Within rMS-RPBEl, tetragonal AuNi (P4/nmm) (under an applied pressure of 2 GPa) is found to have a calculated E_gap of 0.0 eV.

rhombohedral AlGa₂In₂N₅ (R3m) was studied in PBE0, where its calculated E_gap equals 2.3 eV.

triclinic S₃SeSn₂ (P1̄) ((100) biaxial strain, ε = +0.8%) was studied in HSE06+D3(BJ), where its calculated E_gap equals 1.4 eV.

Te2Se (Pnnm) was studied in HLE17, where its calculated E_gap equals 0.6 eV.

Al6As5Sb (C222) was studied in B3LYP, where its calculated E_gap equals 2.4 eV.

Within DFT-HSE06, rhombohedral F₂Lu₂OSe (R3̄m) ((112̄0) biaxial strain, ε = +2%) is found to have a calculated E_gap of 3.5 eV.

Within HSEsol, Ti2CuPd5 (I4/mmm) is found to have a calculated E_gap of 0.0 eV.

Within DFT-HSE06, monoclinic Au₂Na₂O₄PbSn (C2) is found to have a calculated E_gap of 1.1 eV.

triclinic Bi₃InO₁₆Ta₄ (P1) was studied in DFT-r2SCAN, where its calculated E_gap equals 3.4 eV.

Within DFT-HSE06, monoclinic O₄SrW (P2/c) is found to have a calculated E_gap of 4.7 eV.

Within DFT-HSE06, NiAu3 (C2/m) is found to have a calculated E_gap of 0.0 eV.

rhombohedral MgTe (R3̄m) (under uniaxial strain of -1% in the [112̄0] direction) was studied in CAM-B3LYP, where its calculated E_gap equals 5.5 eV. Experimentally, unstrained MgTe (F-43m) has a band gap of 3.6 eV.

CuInSe2 (Pm) (at 0.5 GPa) was studied in HSE06+D3(BJ), where its calculated E_gap equals 0.9 eV. Experimentally, CuInSe2 (I-42d) at ambient pressure has a band gap of 1.0 eV.

zircon-type O₄VY was studied in DFT-HSE06, where its calculated E_gap equals 4.4 eV. Experimentally, it has a band gap of 3.8 eV (zircon, single crystal, optical absorption and reflectance).

Within DFT-r2SCAN, Pt2CuAl6 (P-3m1) is found to have a calculated E_gap of 0.0 eV.

rhombohedral HfO₃Zn (R3̄) was studied in OFR2, where its calculated E_gap equals 4.0 eV.